Calculated properties

Calculations on trigonal PdTeSe (space group P-3m1, No. 164) with r2SCAN+D3(BJ) yield a bulk modulus B_0 of 68 GPa.
Calculations on SrYF5 (space group P4/mmm) (on the lattice of SrLaF5) with G0W0+BSE yield an E_b^exc of the direct-exciton ground state of 1.475 eV, a spectral position of the lowest-energy bright exciton of 7.598 eV and a real part of the complex refractive index at 589 nm with excitonic effects of 1.613.
With SevenNet-l3i5 (machine-learned potential), we obtain for tetragonal BaCuO2 (space group P4/nmm, No. 129) (remark: without LO-TO splitting) a highest Γ-point phonon frequency of 403 cm⁻¹.
With PET-MAD-S 1.6+D3(BJ) (machine-learned potential), we obtain for ZrPdSi (space group Pnma) (at 6 GPa) a volume per atom of 16 Å^3/atom.
With EAM (force field), we obtain for cubic TiNi4Au (space group F-43m, No. 216) (under 7.5 GPa) a volume per atom of 12 Å^3/atom.
With GW (G₀W₀@r2SCAN), we obtain for monoclinic In2Ga2SnO8 (space group C2/m, No. 12) a computed energy gap of 3.2 eV.
With DFT (PBEsol), we obtain for Mg6Co2Ag (space group P-3m1) a computed energy gap of 0.0 eV.
With r2SCAN+D3(BJ), we obtain for 4Hc-TaSe2 (biaxially strained by +1% in the (0001) plane) a volume per atom of 22 Å^3/atom. In the lab, unstrained TaSe2 (P63mc) shows a volume of 21.75 Å³/atom (diffraction).
Calculations on tetragonal MgMn2Al5 (space group I4/mmm, No. 139) with DFT (LDA) (remark: doubtful: it includes the strain energy of another functional's geometry) yield an E_form of -0.1 eV per atom.
With OFR2, we obtain for monoclinic NiTlSe (space group C2/m, No. 12) a D(E) averaged from about 0.2 eV below to about 0.2 eV above E_F of 0.303 states/eV per atom.
Calculations on monoclinic Ga2Al3BAs6 (space group Cm, No. 8) with DFT (PBEsol) yield an electron band mass of 0.20 m₀.
With hybrid DFT (HSE06), we obtain for stannite-type Cu2HgGeS4 (biaxially strained by -2% in the (100) plane) a computed lowest direct band-gap energy E_dir of 1.131 eV, a strain energy E_s of 4.139 meV per atom and a mean biaxial stress (tension positive) of -1.647 GPa. In the lab, unstrained Cu2HgGeS4 (high-temperature orthorhombic, Pmn21) shows a band gap of 1.6 eV.